Simulation summary

PET-OMAD-S (machine-learned potential) gives bct Sn (I4/mmm, #139) an elastic stiffness c11 of 48.72 GPa, an elastic stiffness c12 of 54.86 GPa, an elastic stiffness c13 of 51.86 GPa, an elastic stiffness c33 of 78.21 GPa and an elastic stiffness c44 of 11.97 GPa. DFT (PBE) predicts that trigonal LaScO3 (P3m1, #156) (remark: doubtful: the cell is unstable against strain in DFT) has an elastic stiffness c11 of 181.8 GPa, an elastic stiffness c12 of 135.1 GPa, an elastic stiffness c13 of 63.68 GPa, an elastic stiffness c33 of 110.4 GPa and an elastic stiffness c44 of 54.17 GPa. DFT (PBEsol) gives Pt (remark: doubtful) an elastic stiffness c11 of 358.3 GPa, an elastic stiffness c12 of 255.6 GPa, a Voigt-Reuss-Hill Poisson ratio ν_VRH of 0.394 and a longitudinal wave velocity of the polycrystalline aggregate of 4.186 km/s. In the lab, it shows a C11 of 346.7 GPa (single crystal, 300 K), a C12 of 250.7 GPa (fcc, 298 K), a Poisson's ratio of 0.39 (298 K) and a longitudinal speed of sound of 3.96 km/s (298 K). DFT-LDA gives hexagonal Cs3FBr2 (P-6m2, #187) an elastic stiffness c11 of 21.41 GPa, an elastic stiffness c12 of 15.55 GPa, an elastic stiffness c13 of 16.93 GPa, an elastic stiffness c33 of 56.48 GPa and an elastic stiffness c44 of -45.97 GPa. DFT-LDA gives face-centered cubic Ta (remark: doubtful: the cell is unstable against strain in DFT) an elastic stiffness c11 of 88.72 GPa, an elastic stiffness c12 of 272.5 GPa and an elastic stiffness c44 of 30.60 GPa. PET-OMAD-S (machine-learned potential) predicts that tetragonal YPS4 (I-4, #82) (fixed InPS4 cell) has an elastic stiffness c11 of 39.06 GPa, an elastic stiffness c12 of 26.50 GPa, an elastic stiffness c13 of 23.32 GPa, an elastic stiffness c33 of 11.71 GPa and an elastic stiffness c44 of -9.64 GPa. DFT (PBE) gives B2 TaRu (remark: doubtful: the cell is unstable against strain in DFT) an elastic stiffness c11 of 123.7 GPa, an elastic stiffness c12 of 314.5 GPa and an elastic stiffness c44 of 82.70 GPa. PET-MAD-S 1.6 (machine-learned potential) predicts that cubic AgHgH3 (Pm-3m, #221) has an elastic stiffness c11 of 48.87 GPa, an elastic stiffness c12 of 67.50 GPa and an elastic stiffness c44 of -16.88 GPa.